GaYZn [Imm2]
functional: HSE06
D(E) averaged from about 0.2 eV below to about 0.2 eV above E$_F$: 0.456 states/eV per atom

Y3Sc3C2 [C2]
functional: PBEsol
volume per atom: 21.6 A^3/atom

In3S4 [Fd-3m], -1% biaxial strain in the (001) plane
functional: PBEsol
remark: doubtful
strain energy: 0.669 meV per atom

Mg$_5$SSe$_4$SnTe [Cm]
functional: MACE-MPA-0 (machine-learned potential)
remark: without LO-TO splitting
maximum zone-center phonon frequency (no LO-TO splitting): 282 cm⁻¹

silver [Im-3m], at p = 10 GPa
functional: rSCAN
D(E) averaged from about 0.2 eV below to about 0.2 eV above E$_F$: 0.260 states/eV per atom
⟨v$_F$⟩: 14.61 10⁵ m/s

NbRu$_6$Ti$_5$ [Immm]
functional: PET-OMAD-S (machine-learned potential)
softest optical mode frequency at q = 0 (negative if unstable): 135.8 cm⁻¹

C$_8$H$_{16}$N$_2$O$_8$S$_2$ [P-1], uniaxial strain ∥ [001]: -1%
functional: HSE06+D3
lattice constant a: 5.257 angstrom
unit-cell edge length b: 6.549 angstrom
lattice constant c: 10.32 angstrom
density: 1.700 g/cm^3
nearest-neighbor distance averaged over all atoms: 1.141 angstrom
shortest S–neighbor distance in the first coordination shell: 1.336 angstrom
lab value: C8H16N2O8S2 (P-1): a = 5.275, b = 6.651, c = 10.44 Å (single crystal, 295 K, single-crystal X-ray diffraction, on the paper's own axes)

AuSnCo6In4 [P3m1]
functional: MACE-MPA-0 (machine-learned potential)
remark: without LO-TO splitting
maximum zone-center phonon frequency (no LO-TO splitting): 230 cm⁻¹

AgAuZn$_4$Zr$_2$ [Amm2]
functional: AM05
remark: doubtful: it includes the strain energy of another functional's geometry
formation energy: -0.29 eV/atom

HfO$_6$Si$_2$ [C222], at p = 10 GPa
functional: HSE06@PBE
theoretical lowest direct bandgap: 6.867 eV

CrAl4 [I4/m]
functional: HSE06
softest optical mode frequency at q = 0 (negative if unstable): 223.7 cm⁻¹

AgF$_6$Rb$_2$Tl [C2/m], uniaxial strain ∥ [100]: +2%
functional: HSE06
theoretical lowest direct bandgap: 2.654 eV
strain energy: 0.542 meV per atom
uniaxial stress σ (positive in tension): 0.571 GPa

Mn3FePd4 [P4/mmm]
functional: PET-OMat-S (machine-learned potential)
remark: not the ground state
formation energy: -0.16 eV/atom

IrS$_2$Tl [P6$_3$/mmc]
functional: HSE06
elastic stiffness c33: 89.78 GPa
elastic stiffness c44: 18.59 GPa
Poisson's ratio (Voigt–Reuss–Hill average): 0.320
longitudinal acoustic velocity (polycrystalline average): 3.581 km/s
transverse acoustic velocity v$_T$ in polycrystalline form: 1.844 km/s
Debye temperature from elastic constants: 225.0 K

TiFe5B2 [Immm]
functional: PET-OMat-S (machine-learned potential)
volume per atom: 10.5 A^3/atom

As$_2$Ga$_2$Se$_3$Te$_3$ [P2/m], uniaxial strain ∥ [010]: -0.5%
functional: r²SCAN
volume per atom: 26.0 A^3/atom

Cu$_2$HgS$_2$SnTe$_2$ [Fmm2]
functional: MACE-MPA-0 (machine-learned potential)
G$_{VRH}$: 14.54 GPa
Hill Young's modulus E$_H$: 39.42 GPa
Poisson's ratio (Voigt–Reuss–Hill average): 0.356
longitudinal acoustic velocity (polycrystalline average): 3.287 km/s
transverse acoustic velocity v$_T$ in polycrystalline form: 1.555 km/s
Debye temperature from elastic constants: 174.9 K

Ag$_2$BaSe$_3$SnTe [P1], under biaxial strain of -3% in the (001) plane, other dimensions fixed
functional: LDA
strain energy: 12.49 meV per atom
⟨σ$_∥$⟩ (tension positive): -2.489 GPa

AgGaTe2 [I-42d], +0.5% biaxial strain in the (001) plane
functional: MACE-MPA-0 (machine-learned potential)
volume per atom: 31.9 A^3/atom
lab value: unstrained AgGaTe2 (I-42d): volume = 29.51 Å³/atom (diffraction)

Pb$_2$SeTe [P4/mmm], at the lattice parameters of Ba$_2$TeSe
functional: WC
D(E) averaged from about 0.2 eV below to about 0.2 eV above E$_F$: 0.565 states/eV per atom
⟨v$_F$⟩: 3.388 10⁵ m/s

Al4Ga2LuP7 [Imm2], pressure: 1 GPa
functional: r²SCAN
volume per atom: 21.3 A^3/atom

MoSe$_4$W [Amm2]
functional: SevenNet-0+D3(BJ) (machine-learned potential)
formation energy: -0.70 eV/atom

ClCuEuS [P4/nmm]
functional: r²SCAN
D(E) averaged from about 0.2 eV below to about 0.2 eV above E$_F$: 1.442 states/eV per atom
spin polarization around the Fermi energy: 99.06 %
maximum site-projected spin moment: 6.549 μ_B

CoGeHf [Pnma]
functional: r²SCAN
formation energy: -0.64 eV/atom

CoGe$_2$Hf$_2$NiSi$_2$ [Pm], Pm ordering, 50% unlike pairs
functional: r²SCAN
lattice constant a: 5.266 angstrom
unit-cell edge length b: 3.861 angstrom
lattice constant c: 6.251 angstrom
density: 9.691 g/cm^3
nearest-neighbor distance averaged over all atoms: 2.455 angstrom

S$_5$SeZr$_3$ [R3]
functional: r²SCAN+rVV10
theoretical E$_g$: 1.07 eV

RaSSrTe [Cm]
functional: r²SCAN
formation energy: -2.13 eV/atom

AuC$_2$Pd$_5$ [C2]
functional: MACE-MPA-0 (machine-learned potential)
remark: without LO-TO splitting
maximum zone-center phonon frequency (no LO-TO splitting): 406 cm⁻¹

CaLi$_4$P$_2$ [Cmmm]
functional: r²SCAN
remark: doubtful: two programs disagree under PBEsol
volume per atom: 18.0 A^3/atom

MnNbTa [P3m1]
functional: PBEsol
Debye temperature from elastic constants: 342.4 K

AuNb [P4/mmm], (001)-plane biaxial strain: +2%
functional: HSE06
theoretical E$_g$: 0.00 eV

AgZrPO5 [C2/c]
functional: r²SCAN
formation energy: -2.57 eV/atom